Computed values

When B31 NiSi is calculated with GGA-PBEsol, the formation energy is -0.59 eV per atom. As measured, it has a formation enthalpy of -83.9 kJ/mol (298 K).
We ran GGA-PBE on the (001) surface plane of SnS₂ (Fd3̄m, #227) (film 10.4 angstroms in thickness) and found that its ionization energy is 5.77 eV. When SnS2 (2H polytype, hexagonal layered, P-3m1) is measured, the ionisation energy is 6.44 eV (single crystal, (001) face, 300 K, XPS valence band and secondary electron cut-off).
We ran mBJ on chalcopyrite AgInSe₂ (I4̄2d, #122) and found that its calculated width of the largest electronic gap close to EF is 1.014 eV and its calculated HOMO-LUMO gap is 1.014 eV. In experiments on it, the band gap is 1.2 eV (chalcopyrite, direct).
When the (11-20) surface of PdPtTe2 (R3m) (4.0 Å film) is calculated with LDA (remark: doubtful: it includes the strain energy of another functional's geometry), the surface energy per unit area is 0.86 J/m2.